r²SCAN predicts that chalcopyrite BeSiN2 (space group I-42d) has a calculated electronic band gap of 4.20 eV.

HSE gives SrTi2O5 (space group Pmmn) a calculated electronic band gap of 4.87 eV.

HSE gives Lu2CuSe3Cl (space group P3m1) a calculated electronic band gap of 1.33 eV.

HSE gives LiScZrO4 (space group Pmc21) a calculated electronic band gap of 5.63 eV.

r²SCAN predicts that ZrCu2Be3 (space group P6/mmm) has a calculated electronic band gap of 0.00 eV.

HSE gives YBiAl3Se5 (space group P-31m) a calculated electronic band gap of 1.47 eV.

r²SCAN predicts that K2BiNbO6 (space group Ima2) has a calculated electronic band gap of 0.31 eV.

HSE predicts that Cs2NpO4 (space group I4/mmm) has a calculated electronic band gap of 3.33 eV.

r2SCAN+U predicts that CoTeO4 (space group P21/c) has a calculated electronic band gap of 1.25 eV. Measurements on it find a band gap of 2.42 eV (dirutile-type monoclinic, optical absorption spectroscopy).

HSEsol gives AgThNSe (space group P4/nmm) a calculated electronic band gap of 1.64 eV.

PBE0 gives RbAl2F7 (space group P2/m) a calculated electronic band gap of 9.87 eV.

r2SCAN+D4 gives GaSe4Cl3 (space group P1) a calculated electronic band gap of 2.07 eV.

HSE predicts that BiIn2Te2 (space group P-3m1) has a calculated electronic band gap of 0.43 eV.

HSE predicts that Tl3AsI6 (space group Fm-3m) has a calculated electronic band gap of 0.70 eV.

HSE predicts that LuRhS3 (space group Pnma) has a calculated electronic band gap of 1.03 eV.

HSE predicts that CsBaBi (space group F-43m) has a calculated electronic band gap of 1.02 eV.

HSE predicts that BaAl2Se2S2 (space group Fddd) has a calculated electronic band gap of 4.25 eV.

DD-r2SCANH gives MgSiO3 (space group Cc) a calculated electronic band gap of 8.95 eV. Experiment gives MgSiO3 (enstatite, Pbca) a band gap of 8.8 eV (300 K, normal-incidence specular reflectance).

r2SCAN+U gives Mn2Fe3F15 (space group C2/c) a calculated electronic band gap of 1.21 eV.

HSE gives NaGaH4 (space group Cmcm) a calculated electronic band gap of 5.93 eV.

r2SCAN+rVV10 predicts that CsLiMn2As2 (space group P4/nmm) has a calculated electronic band gap of 0.81 eV.

r2SCANh predicts that RaTiO3 (space group Amm2) has a calculated electronic band gap of 3.94 eV.

DD-RSH-CAM with spin-orbit coupling gives K2TlCl3 (space group Immm) a calculated electronic band gap of 5.94 eV.

GW (G₀W₀@r2SCAN) predicts that BaSi2S5 (space group Fd-3m) (start: r²SCAN) has a calculated electronic band gap of 4.61 eV.